{"formula": "SrBeSbH", "sg": "P3m1", "case": "+3% uniaxial strain along [0001]", "xc": "DFT-LDA", "strain energy per atom [meV/atom]": 3.645, "uniaxial tensile stress (negative in compression) [GPa]": 2.199}
{"formula": "In2GaAlO6", "sg": "P-6m2", "xc": "DFT (PBEsol)", "single-crystal elastic constant C33 [GPa]": 298.1, "single-crystal elastic constant C44 [GPa]": 101.9, "polycrystalline Poisson's ratio ν (Hill average)": 0.310, "longitudinal wave velocity of the polycrystalline aggregate [km/s]": 6.972, "transverse sound velocity vt of the polycrystalline aggregate [km/s]": 3.657, "θD from elastic constants [K]": 543.3}
{"formula": "BiSb3Te6", "sg": "Cm", "xc": "vdW-DF2", "calculated energy gap [eV]": 0.35, "measured": "BiSb3Te6 (alloy, R-3m): band gap = 0.17 eV (FTIR absorption edge)"}
{"formula": "PbSrNa2I6", "sg": "No. 146", "xc": "DFT (r2SCAN)", "me* [m0]": 1.34}
{"formula": "LuAcS3", "sg": "No. 63", "xc": "DFT (PBEsol)", "harmonic mean of the directional hole effective masses [m0]": 0.478, "polycrystalline shear modulus in the Voigt-Reuss-Hill approximation [GPa]": 39.44, "polycrystalline Young's modulus (Hill) [GPa]": 101.1, "polycrystalline Poisson's ratio ν (Hill average)": 0.281, "longitudinal wave velocity of the polycrystalline aggregate [km/s]": 4.324}
{"formula": "Ca2LaBiO6", "sg": "C2/m", "xc": "AM05", "me* [m0]": 0.56}
{"formula": "BiAgCa", "sg": "No. 216", "xc": "vdW-DF-cx", "polycrystalline shear modulus in the Voigt-Reuss-Hill approximation [GPa]": 24.12, "polycrystalline Young's modulus (Hill) [GPa]": 63.14, "single-crystal elastic constant C11 [GPa]": 80.66, "single-crystal elastic constant C12 [GPa]": 42.26, "single-crystal elastic constant C44 [GPa]": 28.09, "polycrystalline Poisson's ratio ν (Hill average)": 0.309}
{"formula": "AlBP2", "sg": "P-4m2", "xc": "DFT (r2SCAN)", "calculated minimum direct band gap [eV]": 0.843}
{"formula": "CaLi2OSe", "sg": "No. 123", "xc": "DFT (PBEsol)", "single-crystal elastic constant C13 [GPa]": 26.50, "single-crystal elastic constant C33 [GPa]": 144.7, "single-crystal elastic constant C44 [GPa]": 42.83, "polycrystalline Poisson's ratio ν (Hill average)": 0.207, "longitudinal wave velocity of the polycrystalline aggregate [km/s]": 6.247, "transverse sound velocity vt of the polycrystalline aggregate [km/s]": 3.798}
{"formula": "CdRbSbBr3Cl3", "sg": "No. 1", "xc": "hybrid DFT (HSE06)", "mean atomic volume [A^3/atom]": 36.2}
{"formula": "ordered Zr0.5Ti0.5S2", "sg": "No. 164", "case": "-0.75% equibiaxial strain in (0001)", "xc": "PET-OMAD-S+D3(BJ) (machine-learned potential)", "mean atomic volume [A^3/atom]": 18.4}
{"formula": "Zn2LaPtGa", "sg": "I4mm", "xc": "DFT (PBEsol)", "D(E) averaged from about 0.2 eV below to about 0.2 eV above EF [states/eV per atom]": 0.626, "directionally averaged bare plasma frequency [eV]": 5.186, "ħω_p,ab [eV]": 5.269, "bare c-axis plasma frequency ωp,c [eV]": 5.016, "bulk resistivity × MFP, directional mean [10⁻¹⁶ Ω m²]": 10.81, "basal-plane ρλ [10⁻¹⁶ Ω m²]": 10.14}
{"formula": "CrAu2O2", "sg": "No. 164", "case": "ε_biax = +1% in the (0001) plane, all other strains zero", "xc": "MS-PBEl", "spin polarisation near the Fermi level [%]": 84.77, "maximum local spin moment [Bohr magnetons]": 2.696}
{"formula": "Sn5CaTe6", "sg": "No. 12", "xc": "PET-OMat-S (machine-learned potential)", "remark": "without LO-TO splitting", "highest phonon wavenumber at q = 0 (without LO–TO splitting) [1/cm]": 154}
{"formula": "GaNbO4 (gallium niobate)", "sg": "No. 30", "xc": "DFT (r2SCAN)", "crystal density [g/cc]": 5.895, "nearest-neighbor distance averaged over all atoms [angstrom]": 1.914, "lattice parameter a [angstrom]": 4.913, "b [angstrom]": 4.658, "length of lattice vector c [angstrom]": 5.580, "average distance from the Ga site to its 6 nearest neighbors [angstrom]": 1.998}
{"formula": "BaZn2PtAu", "sg": "I4mm", "xc": "optB88-vdW", "mean atomic volume [A^3/atom]": 22.4}